Simulation summary

Task: estimate the PBE result for B2 YZn in Pm-3m.
Answer: volume 22.9 Å³/atom
In the lab, it shows a volume of 22.56 Å³/atom (diffraction).